r²SCAN gives RuCoBaGe2 (I-4m2, tetragonal) a ρλ along the worst axis of 33.5 ×10⁻¹⁶ Ω m².

r²SCAN predicts that Sn3Y2Sb (I41/amd, tetragonal) has a computed band-gap energy (incl. SOC) of 0.00 eV.

r²SCAN+rVV10 gives C4H4CdN10 (Pbcn, orthorhombic) an EFG V_zz (Cd) of 10.9 ×10²¹ V/m² and an electric field gradient asymmetry η at the cadmium nucleus of 0.07.

r²SCAN gives ReLiNa4O6 (C2/m, monoclinic) a splitting of the top two valence bands of 0.03 eV.

r²SCAN+U gives laihunite (Fe3Si2O8) a stiffness coefficient c44 of 76.8 GPa, a stiffness coefficient c55 of 73.8 GPa, a stiffness coefficient c66 of 49.1 GPa, a stiffness coefficient c15 of -29.7 GPa, a stiffness coefficient c25 of -21.2 GPa and a stiffness coefficient c35 of -28.5 GPa.

r²SCAN gives SnZnCuO4 (Imma, orthorhombic) an average electron effective mass of 1.00 m₀.

r²SCAN + spin-orbit coupling predicts that copper cadmium tin sulphide (Pmn21, orthorhombic) has an electronic band gap at the r2SCAN+SOC level of 0.31 eV. Experiment gives Cu2CdSnS4 (I-42m) a band gap of 1.37 eV.

r²SCAN gives IrRu (P-6m2, hexagonal) (remark: metallic, and in good metals electrons carry most of the heat) an electronic heat conductivity λ_e at 300 K by the Wiedemann–Franz–Lorenz law of 84 W/(m·K), a bulk modulus divided by modulus of rigidity of 2.05, a compressional wave velocity of 5.82 km/s, a transverse sound velocity of 3.17 km/s, a mean sound velocity v_m of 3.53 km/s, a Θ_D of 438 K and a κ_L,min of 1.2 W/(m·K).

r²SCAN gives BaGeIrO6 (P312, trigonal) a distance between the nearest germanium and oxygen atoms of 1.90 angstrom, a distance between the nearest iridium and oxygen atoms of 1.93 angstrom and a distance between the nearest barium and oxygen atoms of 2.68 angstrom.

r²SCAN predicts that Ba2BiNbO6 (R-3) has a hole effective mass in the ab plane of 0.39 m₀ and a hole eff. mass (c direction) of 0.53 m₀.

r²SCAN predicts that NpRhIr2B2 (Cmmm) has an interband contribution to ε_2 at 0.5 eV of 44, an interband contribution to ε_2 at 0.75 eV of 36, an interband contribution to ε_2 at 1 eV of 30, an interband contribution to ε_2 at 1.25 eV of 28, an interband contribution to ε_2 at 1.5 eV of 25 and an interband contribution to ε_2 at 2 eV of 24.

r²SCAN+rVV10 gives VLiRb2S4 (Fddd, orthorhombic) an EFG V_zz (S) of 1.34 ×10²¹ V/m², an electric field gradient asymmetry η at the sulfur nucleus of 0.28, a S quadrupolar coupling magnitude of 2.24 MHz and a S NQR frequency ν_NQR (highest line) of 1.14 MHz.

r²SCAN+rVV10 gives MnPb5S6 (C2/m, monoclinic) an average volume per atom of 24.7 Å³ per atom.

r²SCAN+rVV10 predicts that C5H7N3S (P21/c, monoclinic) has a computed E_gap of 4.05 eV.

r²SCAN predicts that Rh3CoZr4 (Pm, monoclinic) has an average volume per atom of 17.6 Å³ per atom.

HSE predicts that barium cerium oxide (Imma, orthorhombic) has a computed minimum direct band gap of 4.12 eV, a computed band-gap energy (incl. SOC) of 3.84 eV and a computed lowest direct bandgap including spin-orbit interaction of 3.84 eV. In experiments on BaCeO3 (Pnma), the optical gap is 3.1 eV (powder, onset of absorption edge, air-annealed, optical transmission) and the optical gap is 4.1 eV (at an unstated temperature, by optical absorption spectroscopy).